formula & space group & functional & volume [Å³/atom] & experiment \\
\hline
LuScCoSi2 & C2/m & r2SCAN meta-GGA & 17 & - \\
MgRuSc₄ & P4/mmm & r2SCAN meta-GGA & 22 & - \\
C₆H₈ClCuN₂ & C2/c & r2SCAN+rVV10 & 10 & volume 10.47 Å³/atom (200 K, diffraction) \\
Au₃Ba₂In₂ & C2/m & r2SCAN meta-GGA & 31 & - \\
Ag₄BaSr & Immm & r2SCAN meta-GGA & 28 & - \\
CaAg4Zn2 & I4/mmm & r2SCAN meta-GGA & 18 & - \\
MgZnAl2 & I4/mmm & r2SCAN meta-GGA & 17 & - \\
Fr₂LiSe₄Ta & Fddd & r2SCAN+rVV10 & 35 & - \\
Co₃Fe₂Pt & P-1 & r2SCAN meta-GGA & 12 & - \\
CsLi₂Sb & Pmmn & r2SCAN+rVV10 & 31 & - \\
C₁₇H₁₃ClO₂ & P2₁ & r2SCAN+rVV10 & 10 & - \\
Rb2TlCl3 & Immm & r2SCAN+rVV10 & 34 & - \\
InIr₂Sr₂ & Immm & r2SCAN meta-GGA & 24 & - \\
Ba2AuBi & P4/mmm & r2SCAN+rVV10 & 36 & - \\
Sr2GdUO6 & Fm-3m & r2SCAN+U & 17 & - \\
Li₂MnO₆Rh & C2 & r2SCAN meta-GGA & 10 & - \\